DFT results

We ran HSE06 on HoNbO4 (C2/c) (remark: 4f levels left out) and found that its calculated least direct gap is 5.38 eV and its calculated band gap with spin-orbit coupling is 5.21 eV. Experimentally, it has a band gap of 4.93 eV (monoclinic fergusonite, powder, UV-vis diffuse reflectance).
We ran HSE06+D3 on PrY11In12S36 (Pm, monoclinic) (remark: 4f levels left out) and found that its calculated band gap is 3.03 eV.
When CsAgTe2 (C2/m) is calculated with HSE06, the calculated band gap is 0.89 eV.
We ran r2SCAN on Ca2AlVO5 (Ima2, orthorhombic) and found that its formation energy is -3.15 eV per atom.
We ran r2SCAN on Zr2Mn3Ni (P6_3/mmc, hexagonal) and found that its density is 6.96 g/cm³, its energy above competing phases is 7 meV/atom, its cohesive energy is 4.53 eV/atom and its states at Fermi level is 0.79 per eV per atom.
We ran the study of a defect (r2SCAN, against HSE06's band edges) on a H interstitial defect (H_i) in Sr9Sn3O2 (P-3m1, trigonal) and found that its defect's formation energy in mid-gap, under the growth that favours it is -0.38 eV.
We ran r2SCAN on Sc2Ru5AlSi2 (P4/mbm) and found that its formation energy is -0.75 eV per atom.
We ran band alignment (HSE06, as a correction to r2SCAN+rVV10) on the (130) surface of Cu2MgGeTe3S (Cm) (against: water) and found that its margin for making hydrogen at pH 7 by HSE06 is -0.08 eV, its margin for making oxygen at pH 7 by HSE06 is 0.05 eV and its limiting margin for splitting neutral water by HSE06 is -0.08 eV.
We ran r2SCAN+rVV10 on a neutral missing Cd atom (VCd) in Cd2Zn3S5 (C2, monoclinic) (Cd-rich) and found that its formation energy is 4.27 eV.
When Ni replacing Cu (NiCu) in wurtz-stannite Cu2HgSiS4 is calculated with r2SCAN, against HSE06's band edges, the defect's donor level, below the conduction-band bottom is 0.82 eV, the defect's deepest level, from the nearer band edge is 0.82 eV, the defect's acceptor level, above the valence-band top is 1.62 eV, the defect's classical barrier to capture is 1.00 eV and the peak energy of the acceptor's emission is 0.70 eV.
We ran r2SCAN on VS (P6_3/mmc, hexagonal) and found that its bulk modulus is 97 GPa.
When the MgZn3Te4 (2 1 0) surface (P-43m, cubic) is calculated with r2SCAN+rVV10, the surface energy is 0.55 J/m².
We ran HSE06+D3 on MoOF3 (Cmcm, orthorhombic) and found that its formation energy is -2.36 eV per atom.
When Zr4ZnGa3 (Pmm2) is calculated with r2SCAN, the formation energy is -0.60 eV per atom.
We ran r2SCAN+rVV10 on Hf2Ru3Sb2 (R3m, rhombohedral) and found that its formation energy is -0.68 eV per atom.
We ran r2SCAN on InGa3O6 (Cm, monoclinic) and found that its volume is 11.4 Å³ per atom.
We ran r2SCAN+rVV10 on Ca8Mn15GeSb16 (Cm, monoclinic) and found that its largest atomic moment is 4.29 μB, its magnetisation is 0.06 T and its lead of parallel spins over the best other order is -232 meV per magnetic atom.
When a neutral missing Te atom (VTe) in RbYTe2 (P6_3/mmc, hexagonal) (Te-rich) is calculated with r2SCAN+rVV10, the formation energy is 4.48 eV.
When TiSn2O6 (P4_2/mnm, tetragonal) is calculated with r2SCAN+rVV10, the magnetic moment is 0.00 μB per atom.
When Mg2GeO4 (Imma, orthorhombic) is calculated with r2SCAN+rVV10, the density is 4.32 g/cm³, the energy above competing phases is 9 meV/atom and the cohesive energy is 5.34 eV/atom. Experimentally, Mg2GeO4 (olivine, Pnma) has a density of 4.029 g/cm³ (single crystal, 298 K).
We ran r2SCAN+rVV10 on AgIn5Se4S4 (P-42m) and found that its magnetic moment is 0.00 μB per atom.
We ran r2SCAN on Mg2HgS3 (Fdd2, orthorhombic) and found that its density is 4.04 g/cm³, its energy above competing phases is 34 meV/atom and its cohesive energy is 3.29 eV/atom.
We ran r2SCAN on Zr4Zn2S (C2/m, monoclinic) and found that its calculated band gap is 0.00 eV.
We ran r2SCAN on the NaCuHfSe3 (1 0 0) surface (Pnma, orthorhombic) and found that its surface energy is 0.26 J/m².